DFT results

[r2SCAN+D3(BJ)] CuYP2Te6 in No. 163, using the YCuP2Se6 cell parameters: density of electronic states g(E) within roughly 0.4 eV on either side of the Fermi level = 0.275 states/eV per atom
[DFT-PBEsol] Nb3BC3 in No. 44: atomic volume = 10.4 Å³/atom
[PET-OMat-S (machine-learned potential)] Ni3GeSi2 in No. 25, [001], [100] shear strain component = +2.25% (remark: doubtful): strain energy = 1.791 meV per atom, shear stress τ = 2.121 GPa
[DFT-HSE06] PtRu2W in No. 38, (001) biaxial strain, ε∥ = -3%, ε⊥ = 0: calculated bandgap energy = 0.00 eV
[DFT-PBEsol] Mg4SrO5 in No. 12, ε_biax = +1.5% in the (001) plane: atomic volume = 11.2 Å³/atom
[DFT (LDA)] ReMo3S6Te2 in No. 8, under 6 GPa pressure: density of electronic states g(E) within roughly 0.4 eV on either side of the Fermi level = 0.249 states/eV per atom
[mBEEF] C4H12Br4FeAs in F-43m, at 3 GPa: magnetization M = 0.23 μB per atom
[DFT-PBEsol] chromium monoxide in No. 131, ε_biax = -1.6% in the (001) plane: atomic volume = 10.6 Å³/atom
[DFT-PBEsol] stannite SnHgCu2S4, under 2 GPa pressure: spectral reflectance at 589 nm = 27.97 %, refractive index at a wavelength of 589 nm = 2.889, extinction coefficient κ (λ = 589 nm) = 0.959, refractive index at a wavelength of 193 nm = 2.047, extinction coefficient κ (λ = 193 nm) = 1.844
[DFT-HSE06] MoW3O12 in No. 107, ε_[100] = -1.2%, uniaxial: energy at which optical absorption first reaches 10 per micrometre = 2.711 eV, spectral reflectance at 589 nm = 17.47 %, refractive index at a wavelength of 589 nm = 2.436, refractive index at a wavelength of 193 nm = 2.053, extinction coefficient κ (λ = 193 nm) = 1.371
[DFT-HSE06] Rb3CsP2I10 in No. 25: elastic Debye temperature θD = 98.05 K
[DFT-r2SCAN] ScC2 in C2/m: formation enthalpy = -0.46 eV/atom
[DFT-HSE06] InBa in No. 2: density of electronic states g(E) within roughly 0.2 eV on either side of the Fermi level = 0.504 states/eV per atom
[DFT-HSE06] Sr2RuFeO6 in C2/m, -0.5% uniaxial strain along [100]: maximum site-projected spin moment = 4.140 μB, strain energy = 0.233 meV per atom, longitudinal stress in uniaxial tension (+) or compression (−) = -1.248 GPa
[DFT-HSE06] PbSnCs2Se6 in No. 1 (remark: doubtful: it relaxed to a cell whose proportions differ from the given one's by over 8%): calculated smallest valence-to-conduction band gap at the same k-point = 1.485 eV, directionally averaged hole effective mass (harmonic mean) = 1.913 mₑ
[vdW-DF3-opt1] WHf4S4Se6 in No. 156: formation enthalpy = -1.29 eV/atom
[DFT-HSE06] ZnNi2Sc in No. 123, using the TiNi2Zn cell parameters: density of electronic states g(E) within roughly 0.2 eV on either side of the Fermi level = 0.346 states/eV per atom, average band velocity magnitude at EF = 5.777 10⁵ m/s, Hill-averaged shear modulus GH = 52.44 GPa, E_VRH = 143.4 GPa, C11 = 208.3 GPa, C12 = 166.2 GPa
[DFT-r2SCAN] NiLaO6Cl in No. 149 (remark: not the ground state): magnetization M = 0.22 μB per atom
[PET-OMAD-S (machine-learned potential)] cubic perovskite NbBaO3 in No. 221, under 2 GPa pressure: atomic volume = 13.4 Å³/atom; vs experimental value: NbBaO3 (Pm-3m) at ambient pressure: volume 13.18 Å³/atom (diffraction)
[DFT-HSE06] B4 magnesium sulphide, starting from the wurtzite structure: calculated bandgap energy = 4.54 eV
[HSE06+BSE] Xe in P63/mmc, at 1.5 GPa: binding energy of the lowest zero-momentum exciton = 0.892 eV, lowest bright exciton energy = 6.606 eV, refractive index at 589 nm including excitonic effects = 1.774; vs experimental value: Xe (solid, Fm-3m) at ambient pressure: exciton binding energy 1 eV (single crystal, n=1 Frenkel exciton), refractive index 1.485 (at 589 nm, 80 K)
[SevenNet-0 (machine-learned potential)] Pt14CrV in No. 44 (remark: without LO-TO splitting): highest Γ-point phonon frequency = 160 cm⁻¹
[DFT-HSE06] quartz-type germanium oxide, ε_[0001] = -1%, uniaxial: calculated bandgap energy = 5.54 eV; vs experimental value: unstrained GeO2 (hexagonal, quartz type, P3121): band gap 6.6 eV
[r2SCAN+rVV10] BiPbTe3 in No. 11: atomic volume = 34.5 Å³/atom